At the r²SCAN level, La2ScNiPt2C4 (Pmm2) shows an atomic volume of 16.0 Å³ per atom.

According to r2SCAN+U, Sr$_4$Ni$_2$O$_7$ (strontium nickel oxide) (Cmce) has an atomic volume of 13.8 Å³ per atom.

At the r2SCAN+rVV10 level, CO$_2$Ti$_2$ (Pmn2$_1$) shows an atomic volume of 10.2 Å³ per atom.

At the r2SCAN+U level, CoPd$_2$ZrO$_6$ (cobalt palladium zirconium oxide) (P6$_3$/mcm) shows an atomic volume of 12.3 Å³ per atom.

At the r²SCAN level, Al$_6$Ge (aluminum germanide) (P2$_1$/m) shows an atomic volume of 17.1 Å³ per atom.

At the r²SCAN level, NdCrAsO (P4/nmm) shows an atomic volume of 18.1 Å³ per atom. In experiments on it, the volume is 17.49 Å³/atom (300 K, diffraction).

At the r2SCAN+rVV10 level, O$_4$SeSn$_2$ (Imm2) shows an atomic volume of 14.1 Å³ per atom.

According to r²SCAN, intermetallic Co$_2$Pt$_8$Be$_7$Ga$_3$ (P4/mmm) has an atomic volume of 11.7 Å³ per atom.

At the r²SCAN level, CuTi$_2$N$_3$ (copper titanium nitride) (R$\bar{3}$m) shows an atomic volume of 10.8 Å³ per atom.

According to r²SCAN, intermetallic Ru$_2$CuSn (P3) has an atomic volume of 14.9 Å³ per atom.

According to r²SCAN, La$_2$AlO$_4$ (lanthanum aluminum oxide) (P6$_3$/mmc) has an atomic volume of 14.6 Å³ per atom.

According to r²SCAN, ZnAl2Se4 (P-3m1) has an atomic volume of 22.3 Å³ per atom. Experimentally, ZnAl2Se4 (I-4) has a volume of 23.58 Å³/atom (diffraction).